First-principles data

Compound & Symmetry & Case & Method & Remark & Result & measured \\
\hline
cubic boron phosphide & - & - & PET-MAD-S 1.6 (machine-learned potential) & - & volume 12 Å³ per atom & volume 11.77 Å³/atom (diffraction) \\
BaSrBiBr & R$\bar{3}$m, No. 166 & - & rev-vdW-DF2 & - & elastic constant C44 15.14 GPa; highest zone-centre vibration of the computed cell 121.0 cm⁻¹; Poisson's ratio (Hill average) 0.318; longitudinal speed of sound in a polycrystal 2.807 km/s; transverse speed of sound in a polycrystal 1.451 km/s; elastic Debye temperature 137.8 K & - \\
ZnBiI & Cmcm & -0.8% uniaxial strain along [001] & MACE-MPA-0+D3(BJ) (machine-learned potential) & - & energy relative to the unstrained cell 0.166 meV/atom; uniaxial stress, positive in tension -0.195 GPa & - \\
T′-phase lanthanum cuprate & - & +2% (110) biaxial strain & r2SCAN & - & strain normal to the (110) plane -0.973 % & - \\
CsMgSbBr$_{6}$ & P312, No. 149 & - & PET-OMat-S (machine-learned potential) & - & lowest optical phonon at the zone centre (negative if imaginary) 29.61 cm⁻¹ & - \\
1T-vanadium diselenide & P$\bar{3}$m1, No. 164 & (0001)-plane biaxial strain: +1.6%, cell clamped out of plane & r²SCAN+D3(BJ)+SOC & - & density of states within about 0.2 eV of the Fermi level 0.541 states/eV per atom; largest spin moment on one atom 1.360 μB; largest orbital moment on one atom, in size 0.027 μB & - \\
Li$_{6}$NCl$_{3}$ & P$\bar{3}$m1, No. 164 & - & r2SCAN & - & mean electron mass 0.47 electron masses & - \\
Zn$_{2}$CdHgS$_{3}$Se & Pm, No. 6 & - & MACE-MPA-0 (machine-learned potential) & without LO-TO splitting & top optical phonon 281 cm⁻¹ & - \\
HgTe & F-43m & +1% biaxial strain in the (110) plane & PBEsol & - & volume 35 Å³ per atom & unstrained HgTe (F-43m): volume 33.50 Å³/atom (diffraction) \\
Mo2IrAl9 & P312 & - & PBEsol & - & bulk modulus 145 GPa & - \\
Au3Cu & Pm-3m & -2% biaxial strain in the (110) plane & mBEEF & doubtful: the k-mesh, or the interpolation on it, may be too coarse & density of states within about 0.2 eV of the Fermi level 0.268 states/eV per atom; mean Fermi velocity 8.848 10⁵ m/s & - \\
cubic Mn$_{2}$RuSn & F$\bar{4}$3m, No. 216 & (111)-plane biaxial strain: -1.5%, cell clamped out of plane & BEEF-vdW & - & calculated band gap 0.0 eV & - \\
α-Zn2V2O7 & C2/c & +1% biaxial strain in the (001) plane & PET-OMAD-S (machine-learned potential) & - & volume 13 Å³ per atom & unstrained Zn2V2O7 (C2/m): volume 12.71 Å³/atom (diffraction) \\
MgBeGe2As3P & P1 & - & r2SCAN & - & longitudinal speed of sound in a polycrystal 5.465 km/s; transverse speed of sound in a polycrystal 3.144 km/s; elastic Debye temperature 373.6 K & - \\
V$_{3}$W$_{5}$ & Im$\bar{3}$m, No. 229 & -1.5% (110) biaxial strain & r2SCAN & - & volume 15 Å³ per atom & - \\
ordered In$_{0.25}$Al$_{0.75}$N & Amm2, No. 38 & - & PET-OMAD-S (machine-learned potential) & - & volume 12 Å³ per atom & - \\